Within DFT (r2SCAN), SrAg₂GaZn in Imm2 is found to have a volume of 21.9 Å³/atom. Within DFT (r2SCAN), V₃Mo₂ in Fmmm is found to have a volume of 14.1 Å³/atom. TiRh₂Cu in P4/mmm was studied in DFT (r2SCAN), where its formation energy equals -0.58 eV/atom. tetragonal BaO₂ (uniaxial [100] strain of -1%) was studied in hybrid DFT (HSE06), where its calculated smallest direct gap equals 3.902 eV. Within MS1, NbSiAs in P4/nmm is found to have a formation energy of -0.56 eV/atom. RbAlBr₆ in P1 was studied in DFT (LDA) (remark: doubtful: it includes the strain energy of another functional's geometry), where its formation energy equals -1.32 eV/atom. Ta₃Nb₂Rh in P4/mmm was studied in DFT-PBEsol, where its phonon-limited resistivity at 300 K equals 19.2 μΩ cm. Within DFT (r2SCAN), Mg₂YRu₂ in I4/mmm is found to have a formation energy of 0.04 eV/atom. MgZrRu₄ in F4̄3m (+3% (001) biaxial strain, out-of-plane dimension fixed) was studied in OFR2, where its density of states within about 0.2 eV of the Fermi level equals 1.238 states/eV per atom, its energy relative to the unstrained cell equals 35.37 meV/atom and its mean in-plane stress, positive in tension equals 11.42 GPa. SrCd3O4 in Pm-3m was studied in OFR2, where its density of states within about 0.2 eV of the Fermi level equals 0.141 states/eV per atom. Within DFT (r2SCAN), MoIr₄Al₃ in P4/mmm is found to have a volume of 14.0 Å³/atom. GaAl₅P₃Sb₃ in Pmm2 was studied in DFT-PBEsol, where its bulk modulus equals 66 GPa. ordered RuAl₀.₂₅Ga₀.₇₅ in Im3̄m was studied in DFT (r2SCAN), where its bulk modulus equals 228 GPa. PdPtGe2 in Pmn21 was studied in DFT (r2SCAN), where its formation energy equals -0.46 eV/atom. TiNb₅Al₂C₄ in P3m1 was studied in mBEEF, where its density of states within about 0.4 eV of the Fermi level equals 0.309 states/eV per atom. VW₂S₄ in C2/m was studied in PBEsol+DMFT, where its largest lasting moment of a d shell in the paramagnet equals 2.803 μB and its largest instantaneous moment of a d shell equals 3.019 μB. wurtzite BN (uniaxial [112̄0] strain of -1.2%) was studied in hybrid DFT (HSE06), where its calculated smallest direct gap equals 9.960 eV. As measured, BN (hexagonal (h-BN), P63/mmc) has a smallest direct gap of 6.4 eV (film, 300 K, photocurrent spectroscopy). ZrZnIn₂ in P4/mmm was studied in optB88-vdW, where its calculated band gap equals 0.00 eV. Within BEEF-vdW, Sc3Bi2AgSe8 in R3m is found to have a volume of 28.7 Å³/atom. Within OFR2, ScRhCuSi in F-43m (on the lattice of ScRhCuAl) is found to have a density of states within about 0.2 eV of the Fermi level of 0.527 states/eV per atom and a mean Fermi velocity of 4.405 10⁵ m/s. reidite (ZrSiO4) in I41/a was studied in hybrid DFT (HSE06), where its calculated band gap equals 5.95 eV. When ZrSiO4 (phase not stated) is measured, the band gap is 6.5 eV. Zn₂Al in Cmcm was studied in DFT-PBEsol, where its volume equals 15.4 Å³/atom. kesterite Ag₂ZnSiS₄ (uniaxial [110] strain of -0.8%) was studied in HISS, where its calculated band gap equals 3.43 eV. Experiment gives unstrained Ag2ZnSiS4 (monoclinic, Pc) a band gap of 3.28 eV (direct). Within DFT (r2SCAN), Ir₂Pt in Immm is found to have a phonon-limited resistivity at 300 K of 9.0 μΩ cm. Within Stillinger-Weber (force field), HgZnSe2 in P3m1 (remark: without LO-TO splitting) is found to have a highest zone-center phonon frequency of 321 cm-1. InAl₃P₂As₂ in R3m (biaxially strained by +1% in the (0001) plane) was studied in DFT-PBEsol, where its static dielectric constant equals 12.0. Within DFT-PBEsol, IrAlO4 in I41md is found to have an elastic constant C33 of 482.1 GPa, an elastic constant C44 of 134.7 GPa, a Poisson's ratio (Hill average) of 0.292, a longitudinal speed of sound in a polycrystal of 7.163 km/s, a transverse speed of sound in a polycrystal of 3.882 km/s and an elastic Debye temperature of 604.2 K. Within rev-vdW-DF2, Ta₁₀CoIr in C2/m (remark: doubtful: it includes the strain energy of another functional's geometry) is found to have a formation energy of -0.14 eV/atom. Within DFT-PBEsol, BeHgS₂ in P4̄m2 is found to have a mean electron effective mass of 0.16 m_e. MgSb2O6 in C2/m was studied in DFT (r2SCAN), where its formation energy equals -1.74 eV/atom. Experiment gives MgSb2O6 (P42/mnm) a formation enthalpy of -1733 kJ/mol (at 298 K, from the Gibbs energy and entropy). ThCr2Si2-type SrCo₂Si₂ in I4/mmm (biaxially strained by +1% in the (001) plane) was studied in MACE-MPA-0 (machine-learned potential), where its volume equals 16.9 Å³/atom. Al₃P₂Sb in I4̄m2 (uniaxial [001] strain of +1%) was studied in SCAN0, where its calculated band gap equals 2.35 eV.